First-principles data

Compound; Symmetry; Functional; Result; experimental value
C8H12Cl6N6O2Sn; P-1; r2SCAN+rVV10; m_e* 4.00 mₑ; -
tetragonal ZnNi2Mg; P4/mmm, No. 123; r²SCAN; "spectral width of the indefinite-permittivity range 0.00 eV; average interband ε₂ between 800 and 2500 nm 37"; -
trigonal ReTlNaBr6; P-31c, No. 163; r2SCAN+rVV10; atomic volume 32.6 Å3/atom; -
triclinic Cu3Pt5; P1, No. 1; r²SCAN; "density of states at the Fermi level with spin-orbit coupling 0.83 per eV per atom; spin-orbit-corrected cohesive energy E_coh 4.79 eV per atom"; -
NaMn(CN)3; R-3; r²SCAN; atomic volume 14.6 Å3/atom; volume = 15.21 Å³/atom (300 K, diffraction)
Ni5Zn2Ga; I4/mmm; r²SCAN; "unscreened Drude plasma energy 4.21 eV; lowest principal unscreened plasma frequency 3.76 eV; lowest plasmon energy ħω_pl 14.98 eV; plasmonic FOM (−Re ε/Im ε) at 633 nm 0.62; solar energy absorption of an opaque layer 36 %; visible light transmittance of a 10 nm film 31 %"; -
rhombohedral Mg17YLa; R3m, No. 160; r²SCAN; "EFG V_zz (La) 0.04 ×10²¹ V/m²; EFG V_zz (Y) 0.28 ×10²¹ V/m²; asymmetry parameter of the electric field gradient at Y 0.00"; -
orthorhombic MnCuK2S4; Fddd, No. 70; r²SCAN; calculated energy gap 0.43 eV; -